ordered Mg₀.₈Zn₀.₂O (I4/mmm, no. 139) by PW91 → computed band gap 2.89 eV
ReSTe (P-6m2), at 2 GPa by r²SCAN+rVV10 → computed band gap 0.00 eV
HfTi2Se6, sheet, -1.2% uniaxial strain in its plane, at right angles to a shortest lattice vector by HSEsol → computed band gap 0.00 eV
SnPb₄S₃Se₂ (I4mm, no. 107), uniaxial strain ∥ [100]: +0.5% by DFT (PBEsol) → computed band gap 0.00 eV
δ-MoN (P63mc), +1.6% biaxial strain in the (0001) plane by DFT (PBE) → computed band gap 0.00 eV [lab value: unstrained MoN (hexagonal, ordered, P63mc): band gap = 0 eV (a metal, no gap)]
PbSi3 (P-3m1) by DFT (PBEsol) → computed band gap 0.00 eV
TiNbTaN₃ (P6̄m2, no. 187), uniaxial strain ∥ [112̄0]: +1% by revTPSS → computed band gap 0.00 eV
beta-cesium chloride, uniaxial strain ∥ [110]: +1% by GW (G0W0 from PBE) → computed band gap 7.54 eV [lab value: unstrained CsCl (Pm-3m): band gap = 8.3 eV]
Sc5N4P (C2/m), -0.5% uniaxial strain along [010] by DFT (PBE) → computed band gap 0.00 eV
Al₅CuMoW (P4/mmm, no. 123), -1.5% (110) biaxial strain by DFT (PBE) → computed band gap 0.00 eV
ordered Ge₁.₅Si₁.₅N₄ (P6̄, no. 174) by HSE06 hybrid DFT → computed band gap 4.76 eV
cubic cesium germanium triiodide (Pm3̄m, no. 221) by TASK → computed band gap 0.71 eV [lab value: CsGeI3 (phase not stated): band gap = 1.6 eV (298 K, direct, p-type, approximate)]
BiSb₃Se₂Te₄ (Cm, no. 8) by HSE06@PBE (remark: doubtful: the gap is so narrow that the bands may be crossed or inverted) → computed band gap 0.05 eV
copper (I4/mmm, no. 139) by RPBE → computed band gap 0.00 eV [lab value: Cu (Fm-3m): band gap = 0 eV (a metal, no gap)]
Y2Al3BN6 (P3m1), on the lattice of In2Al3BN6 by DFT-LDA → computed band gap 1.66 eV
Sr₄As₂O (I4/mmm, no. 139), +3% [110] uniaxial strain, lateral dimensions fixed by revPBE → computed band gap 1.25 eV